Computed values

tetragonal MnCo₄Ni₃ (#115), -1.6% isotropic strain within the (100) plane by PBEsol -> net magnetic moment 1.32 μB per atom
GaIn2PAs2 (P3m1) by PET-OMAD-S (machine-learned potential) -> formation energy -0.23 eV per atom
monoclinic AsAl₂BN₄ (#8) by PBE+D3(BJ) -> mean distance from the As site to its 4 nearest neighbours 2.160 Å
B1 BaS by HSE06 -> calculated smallest direct gap 3.173 eV [experimental value: smallest direct gap = 3.94 eV (NaCl structure, 2 K, at X)]
orthorhombic Zr₃N₂O₃ (#36) by PBEsol -> density 5.128 g/cm³, mean distance to the nearest neighbour 2.071 Å, lattice constant a 3.952 Å, lattice constant b 10.69 Å, lattice constant c 10.72 Å, mean distance from the Zr site to its 6 nearest neighbours 2.155 Å
Ni2CuAl2 (P3m1) by EAM (force field) (remark: without LO-TO splitting) -> highest zone-center phonon frequency 320 cm⁻¹
tetragonal SmPd₂Ga₂ (#139), +1% isotropic strain within the (110) plane by LDA -> lattice constant a 4.060 Å, lattice constant c 10.93 Å, density 9.271 g/cm³, mean distance to the nearest neighbour 2.615 Å, shortest distance from Pd to its first shell of neighbours 2.488 Å, longest distance from Pd to its first shell of neighbours 2.488 Å [experimental value: unstrained SmPd2Ga2 (I4/mmm): a = 4.217, c = 10.414 Å (298 K, diffraction)]
orthorhombic TaAl (#65) by PBE -> transverse speed of sound in a polycrystal 2.501 km/s, elastic Debye temperature 325.4 K